DFT results

PdNi [Pm-3m]; PBE; density 10.31 g/cm³; mean distance to the nearest neighbour 2.585 Å; lattice constant a 2.985 Å; shortest distance from Pd to another atom 2.585 Å
SnO2 [P3221]; PBEsol; density 5.071 g/cm³; mean distance to the nearest neighbour 1.957 Å; lattice constant a 5.227 Å; lattice constant c 6.256 Å; mean distance from the Sn site to its 4 nearest neighbours 1.963 Å; vs measured: SnO2 (tetragonal, P42/mnm): density 7 g/cm³
AsSbSeTe2 [C2/m]; PBE+D3(BJ); density 6.346 g/cm³; mean distance to the nearest neighbour 2.831 Å; lattice constant a 19.40 Å; lattice constant b 4.071 Å; lattice constant c 7.084 Å; β of the conventional cell 96.68 °
Cr3Si-type Mo3Sn; r2SCAN; density 10.18 g/cm³; mean distance to the nearest neighbour 2.625 Å; lattice constant a 5.099 Å; mean distance from the Mo site to its 14 nearest neighbours 2.963 Å; vs measured: a = 5.094 Å
Sn5Ge3 [P-43m], (001) plane strained biaxially by +1.2%; PBEsol; density 5.524 g/cm³; mean distance to the nearest neighbour 2.692 Å; shortest distance from Sn to its first shell of neighbours 2.678 Å; longest distance from Sn to its first shell of neighbours 2.790 Å; strain normal to the (001) plane -1.150 %
molybdenum monocarbide (MoC) [P63/mmc], at a pressure of 10 GPa; PBE; density 8.792 g/cm³; mean distance to the nearest neighbour 2.186 Å; mean distance from the C site to its 6 nearest neighbours 2.186 Å; vs measured: MoC (hexagonal) at ambient pressure: density 8.8 g/cm³ (theoretical (fully dense), approximate)
SnPb7 [Pmm2]; PBE; density 7.558 g/cm³; mean distance to the nearest neighbour 3.016 Å; lattice constant a 4.944 Å; lattice constant b 9.905 Å; lattice constant c 7.040 Å; mean distance from the Pb site to its 4 nearest neighbours 3.044 Å
Y2MnCoO6 [P-6m2]; PBEsol (remark: not the ground state); density 5.362 g/cm³; mean distance to the nearest neighbour 1.955 Å; lattice constant a 3.507 Å; lattice constant c 11.27 Å; mean distance from the Co site to its 5 nearest neighbours 1.949 Å
Co2PtNi9 [P4/mmm]; PBEsol; density 10.76 g/cm³; mean distance to the nearest neighbour 2.441 Å; lattice constant a 3.519 Å; lattice constant c 10.48 Å; mean distance from the Co site to its 12 nearest neighbours 2.457 Å
AgAlO2 [P63/mmc]; PBE; density 6.065 g/cm³; mean distance to the nearest neighbour 1.989 Å; lattice constant a 2.920 Å; lattice constant c 12.37 Å; mean distance from the Ag site to its 2 nearest neighbours 2.132 Å; vs measured: a = 2.896, c = 12.219 Å (2H, single crystal, X-ray diffraction)
B1-MoN [Fm-3m]; r2SCAN+D3(BJ); density 9.093 g/cm³; mean distance to the nearest neighbour 2.157 Å; lattice constant a 4.315 Å; shortest distance from Mo to another atom 2.157 Å; vs measured: MoN (B1, Fm-3m): a = 4.24 Å (film, after annealing at 6 GPa and 1200 C, minority phase, X-ray diffraction); MoN (phase not stated): density 9180 kg/m³
Al2PAs [R3m]; PBEsol; density 3.070 g/cm³; mean distance to the nearest neighbour 2.392 Å; lattice constant a 3.939 Å; lattice constant c 19.30 Å; mean distance from the As site to its 4 nearest neighbours 2.437 Å
TiSnS4 [Pc]; PBEsol; density 4.295 g/cm³; mean distance to the nearest neighbour 2.454 Å; lattice constant a 5.937 Å; lattice constant b 6.305 Å; lattice constant c 6.153 Å; β of the conventional cell 98.18 °
HfSi2O6 [C2/c]; PBE; density 4.685 g/cm³; mean distance to the nearest neighbour 1.674 Å; lattice constant a 9.956 Å; lattice constant b 9.191 Å; lattice constant c 5.429 Å; β of the conventional cell 109.3 °
AgSbF2Br2 [Pmn21]; PBE+D3(BJ); density 5.451 g/cm³; mean distance to the nearest neighbour 2.368 Å; lattice constant a 4.056 Å; lattice constant b 7.492 Å; lattice constant c 8.571 Å; mean distance from the Ag site to its 5 nearest neighbours 2.843 Å
Ce3ZrO8 [P4/mmm], started as P-4m2; PBEsol; density 7.068 g/cm³; mean distance to the nearest neighbour 2.289 Å; lattice constant a 3.753 Å; lattice constant c 10.67 Å; shortest distance from Zr to another atom 2.247 Å